* GaSc3O (Pm-3m): r²SCAN cell volume per atom 16.3 Å³/atom
* CsZr2N3 (I4/mmm): r²SCAN cell volume per atom 16.5 Å³/atom
* AlScLa2O6 (I4/m): r²SCAN cell volume per atom 12.0 Å³/atom
* cubic Laves phase V2Hf, no spin: r²SCAN cell volume per atom 16.1 Å³/atom; vs expt.: V2Hf (Fd-3m): volume = 16.54 Å³/atom (diffraction)
* Sc6CN2 (P-31m): r²SCAN cell volume per atom 16.7 Å³/atom
* Hf6CoGe2 (P-62m): r²SCAN cell volume per atom 18.8 Å³/atom
* Ta6CN2 (P312): r2SCAN+rVV10 cell volume per atom 13.3 Å³/atom
* Ni3CoFe2Mn3 (P4mm): r²SCAN cell volume per atom 12.1 Å³/atom
* AlZrHf2C2 (P6_3/mmc): r²SCAN cell volume per atom 15.5 Å³/atom
* MgAl2O4 spinel (Fd-3m): r²SCAN cell volume per atom 9.4 Å³/atom; vs expt.: volume = 9.42 Å³/atom (diffraction)
* WTi2Hf (F-43m): r²SCAN cell volume per atom 17.8 Å³/atom
* Fe2EuBaO5 (P4/mmm): r²SCAN cell volume per atom 13.0 Å³/atom
* W3Ta (Immm): r²SCAN cell volume per atom 16.3 Å³/atom
* Nb2YK2CsO8 (P-3m1): r²SCAN cell volume per atom 18.4 Å³/atom
* ReBa3N4F (Pnma), no spin: r2SCAN+rVV10 cell volume per atom 18.9 Å³/atom
* FeHfSb (F-43m): r²SCAN cell volume per atom 19.1 Å³/atom
* Zn8TeSe2S5 (I-4): r²SCAN cell volume per atom 21.3 Å³/atom
* Ti2Ni8IrPtAl4 (P4/mmm): r²SCAN cell volume per atom 12.1 Å³/atom
* MoTiB4 (P6/mmm): r²SCAN cell volume per atom 8.6 Å³/atom
* GaBiGe7O18 (P-1): r²SCAN cell volume per atom 9.8 Å³/atom
* ZnNiAs (F-43m): GGA-PBEsol cell volume per atom 14.6 Å³/atom
* YB3 (Pmc2_1): r²SCAN cell volume per atom 11.0 Å³/atom
* Ti3InB4 (P-6m2): BEEF-vdW cell volume per atom 11.3 Å³/atom
* HfC2N4 (Pbcn): r²SCAN cell volume per atom 16.2 Å³/atom
* Ga2Sc6C (Fm-3m): r²SCAN cell volume per atom 19.4 Å³/atom
* Ta3HfN6 (P2_1/m): r²SCAN cell volume per atom 10.9 Å³/atom
* CdSr2SiF2 (P6_3/mmc): r²SCAN cell volume per atom 21.9 Å³/atom
* Ge2SiAs4 (I-4): r²SCAN cell volume per atom 22.9 Å³/atom
* Cd5OS4 (P-4m2): r2SCAN+rVV10 cell volume per atom 22.8 Å³/atom
* CrVHf (Imma): r²SCAN cell volume per atom 16.0 Å³/atom
* Sn3Zn8PbO16 (P2): r²SCAN cell volume per atom 11.7 Å³/atom
* WHf2C3 (P6_3/mmc): r²SCAN cell volume per atom 11.6 Å³/atom